GdCo₂IrPt₂ in Imma was studied in HISS, where its calculated band gap equals 0.00 eV.
Within DFT-PBEsol, Na2YBiTe4 in P2/m (+1% biaxial strain in the (100) plane) is found to have a calculated band gap of 1.29 eV.
Within optB88-vdW, YGaCO in R3̄m (in the unit cell of ScGaCO) is found to have a calculated band gap of 0.70 eV.
Within DD-RSH-CAM, InGa₂AlP₄ in Pmm2 is found to have a calculated band gap of 2.30 eV.
Sr₂CaO₃ in P3̄m1 ((0001)-plane biaxial strain: -0.5%) was studied in DFT-HSE06, where its calculated band gap equals 4.84 eV.
YScAgIn in F4̄3m was studied in DFT-HSE06, where its calculated band gap equals 0.00 eV.
NaSnGaF6 in P312 was studied in mBEEF, where its calculated band gap equals 4.27 eV.
SrO in Pm-3m was studied in DFT (LDA), where its calculated band gap equals 2.58 eV. Measurements on SrO (Fm-3m) find a band gap of 5.8 eV.
cubic cadmium monosulfide in F4̄3m (+1% biaxial strain parallel to (110), zero out-of-plane strain) was studied in DD-PBE0, where its calculated band gap equals 2.02 eV. As measured, unstrained CdS (sphalerite, F-43m) has a band gap of 2.4 eV.
ordered Zr₂Sn₀.₂₅Ge₀.₇₅ in I4mm was studied in HSE12s, where its calculated band gap equals 0.00 eV.
Hf3S4Se2 in P3m1 was studied in HSE06+D3(BJ), where its calculated band gap equals 1.23 eV.
In₃Al₄P₇ in R3m (in the unit cell of In₃Al₄As₇) was studied in HSE12s+SOC, where its calculated band gap equals 1.83 eV.
Within DFT-HSE06, CaMg₂CdO₄ in Cmmm is found to have a calculated band gap of 3.80 eV.
La₂Ge₂Se in R3̄m (+0.75% shear deformation between [0001] and [112̄0]) was studied in DFT-r2SCAN, where its calculated band gap equals 0.00 eV.
Within HSEsol, Hg2Zn3S5 in R3m is found to have a calculated band gap of 1.54 eV.
ordered Mg₀.₅Zn₀.₅O in P4/mmm was studied in DD-r2SCANH, where its calculated band gap equals 4.52 eV. In experiments on Mg0.5Zn0.5O (alloy), the band gap is 4.5 eV (film).
Within PBEsol+DMFT, Co3Ag2Ru3 in P3m1 (on the lattice of Co3Ag2Cu3) is found to have a calculated band gap of 0.00 eV.
Within DFT-HSE06, SnS (stannous sulfide) in Pnma (-1.2% [001] uniaxial strain) is found to have a calculated band gap of 0.92 eV. When unstrained SnS (orthorhombic, Pnma) is measured, the band gap is 1.1 eV (approximate).
beta-mercury(II) sulfide was studied in DFT-HSE06, where its calculated band gap equals 0.42 eV. In experiments on HgS (F-43m), the optical gap is 0.54 eV (film, absorption edge from transmission and reflection).
Cs2TlVSe4 in I-42m (-2.25% uniaxial strain along [110]) was studied in r2SCANh, where its calculated band gap equals 2.50 eV.
B₃N₂P in Imm2 ((100)-plane biaxial strain: -1%) was studied in HSE12s, where its calculated band gap equals 1.70 eV.
Within HSEsol, TiRh₂Li in P4/mmm (in the unit cell of TiRh₂Zn) is found to have a calculated band gap of 0.00 eV.
Within DFT-PBEsol, LuSc₅N₆ in P3̄m1 is found to have a calculated band gap of 0.00 eV.
Within DFT-PBEsol, CsMgTlF₄ in I4mm is found to have a calculated band gap of 4.27 eV.
Cu2CdTiS2Se2 in C2 was studied in HISS+SOC, where its calculated band gap equals 1.98 eV.
Within TASK, NbTi₃Sb₂P₂ in P3m1 (+3% [0001] uniaxial strain) is found to have a calculated band gap of 0.00 eV.
Within MS-B86bl, Ti₂C (dititanium carbide) in P4₂/mnm is found to have a calculated band gap of 0.00 eV.
Hf₃NbC₄ in Cmmm was studied in DFT-HSE06, where its calculated band gap equals 0.00 eV.
V₄Ru₆ZnIn in I4/mmm was studied in r2SCAN+rVV10, where its calculated band gap equals 0.00 eV.
TiCu₃ in I4/mmm (in the unit cell of TiAl₃) was studied in HSE12s, where its calculated band gap equals 0.00 eV.
CaBi₂HfO₆ in R3 was studied in QSGW, where its calculated band gap equals 5.34 eV.
Li₄HF₃ in Pm3̄m (+2.25% shear deformation between [110] and [001]) was studied in DFT-HSE06, where its calculated band gap equals 8.60 eV.